Calculated properties

compound	space group	system	observed	theory	remark	result
Cr2P	Pnnm	-	-	r2SCAN	-	modulus of rigidity 78 GPa; Young's modulus 182 GPa
Er2Al3N5	Cmc2_1	no spin	-	r2SCAN	-	ρ 6.48 g/cm³
Fe11Ti4O24	Cc	-	-	r²SCAN+U	-	total magnetic moment per atom 0.87 Bohr magnetons per atom
SrYPd2Bi3	Pmm2	-	-	r2SCAN	-	enthalpy of formation -0.80 eV per atom
Ca3MoO5	C2/c	-	-	r2SCAN	-	maximum local magnetic moment 0.99 μ_B; μ0M 0.00 T; energy advantage of parallel spin alignment over the best alternative arrangement -4 meV per magnetic atom
CsPbBi	Pnma	-	-	HSE06	-	calculated electronic band gap 1.09 eV
PmTaBr8	P4/mmm	-	-	r²SCAN+rVV10	4f moments left out	total magnetic moment per atom 0.00 Bohr magnetons per atom
BaMg2SbAs	Pnma	-	-	HSE06+D3	-	total magnetic moment per atom 0.00 Bohr magnetons per atom
PtSc2S4	P4/ncc	-	-	r²SCAN+rVV10	-	ρ 4.94 g/cm³; atomisation energy per atom 5.47 eV per atom
Ca2(C2O4)(O2)	C2/m	-	Ca2(C2O4)(O2) (R-3c): volume = 12.20 Å³/atom (diffraction)	r2SCAN	-	volume per atom 13.9 Å^3/atom
CaMg3Cd2Bi2Sb2	P2/m	-	-	r2SCAN	-	enthalpy of formation -0.46 eV per atom
NaRu(OH)6	R-3	-	-	r²SCAN+rVV10	-	total magnetic moment per atom 0.00 Bohr magnetons per atom
Hf2V5Ni3	P4/mmm	-	-	r2SCAN	-	ρ 9.25 g/cm³; E_hull (compound itself excluded from the hull) 95 meV per atom; atomisation energy per atom 5.18 eV per atom; N(EF) 0.96 per eV per atom
CuTaF8	P2_1/c	-	-	r²SCAN+rVV10	-	ρ 5.39 g/cm³; E_hull (compound itself excluded from the hull) 19 meV per atom; atomisation energy per atom 4.71 eV per atom
Hf3Cr3Si3H2	Pmmn	double counting: fixed, bands: r2scan, kelvin: 600	-	r²SCAN+DMFT at 600 K with a fixed double counting	-	share of the density of states projected onto magnetic ions at the poorer gap edge in dynamical mean-field theory (0 if there is no gap or a wide band sets it) 0.00 %
Be(NO3)F	P2_12_12_1	-	-	r²SCAN+rVV10	-	volume per atom 14.1 Å^3/atom